At the r²SCAN+rVV10 level, La4Ru2Cl (R-3m) shows a theoretical band-gap energy of 0.00 eV.
According to HSEsol, tetragonal In2GeTe (I-42d) has a theoretical band-gap energy of 0.49 eV.
At the r²SCAN+rVV10 level, rhombohedral SnP2S6 (R3) shows a theoretical band-gap energy of 1.56 eV. Measurements on it find a band gap of 2.3 eV (layered rhombohedral R3, single crystal, UV-Vis-NIR transmission).
At the G0W0 with spin-orbit coupling level, monoclinic InSbSe (Pm) shows a theoretical band-gap energy of 1.57 eV.
At the HSE06 hybrid DFT level, tetragonal Ba2SbH (P4/nmm) shows a theoretical band-gap energy of 1.19 eV.
According to HSEsol, monoclinic Cs10As2S8ICl3 (Cm) has a theoretical band-gap energy of 3.43 eV.
At the HSE06 hybrid DFT level, pyrochlore Nd2Hf2O7 (remark: 4f levels left out) shows a theoretical band-gap energy of 5.51 eV. Measurements on it find a band gap of 5.0 eV (single crystal, ultraviolet absorption).
According to G0W0 with spin-orbit coupling, Hg2Cd2ZnTe5 (I-4m2) has a theoretical band-gap energy of 0.64 eV.
According to HSE06 hybrid DFT, Y16SnC7S8 (P-1) has a theoretical band-gap energy of 0.00 eV.
According to HSE06 hybrid DFT, rhombohedral ScAsO3 (R3m) has a theoretical band-gap energy of 5.65 eV.
According to HSE06 hybrid DFT, high-temperature BaSiO3 has a theoretical band-gap energy of 6.35 eV.
According to G0W0 with spin-orbit coupling, monoclinic Sc2GeTe4 (C2/m) has a theoretical band-gap energy of 0.86 eV.
According to HSE06 hybrid DFT, triclinic BiTiNbO6 (P1) has a theoretical band-gap energy of 3.84 eV.
At the HSE06 hybrid DFT level, hexagonal Ge2Sb2Te5 shows a theoretical band-gap energy of 0.00 eV. In experiments on it, the optical gap is 0.5 eV (hexagonal).
At the HSE06 hybrid DFT level, trigonal CaBe2P2 (P-3m1) shows a theoretical band-gap energy of 1.37 eV.
At the HSE06 hybrid DFT level, TlZrF5 (P21/c) shows a theoretical band-gap energy of 5.92 eV.
At the r2SCAN meta-GGA level, monoclinic KYP2O7 (P21/m) shows a theoretical band-gap energy of 6.12 eV.
At the HSE06 hybrid DFT level, trigonal NiSnCl6 (P-31c) shows a theoretical band-gap energy of 4.13 eV.
According to DD-RSH-CAM with spin-orbit coupling, orthorhombic Mg3MoN4 (Pmn21) has a theoretical band-gap energy of 5.09 eV.
At the HSE06 hybrid DFT level, triclinic Zn3Mn2Ta4O16 (P1) shows a theoretical band-gap energy of 3.21 eV.
At the HSE06 hybrid DFT level, Al(SO4)(OH) (C2/c) shows a theoretical band-gap energy of 8.11 eV.
According to HSE06 hybrid DFT, Cu2GaAlTe4 (I-4) has a theoretical band-gap energy of 1.59 eV. Measurements on Cu2GaAlTe4 (alloy, I-42d) find a band gap of 1.45 eV (nanostructure).
According to HSE06 hybrid DFT, tetragonal SO2F2 (P41212) has a theoretical band-gap energy of 8.34 eV.
At the HSE06 hybrid DFT level, monoclinic Bi3InTa4O16 (P2) shows a theoretical band-gap energy of 4.12 eV.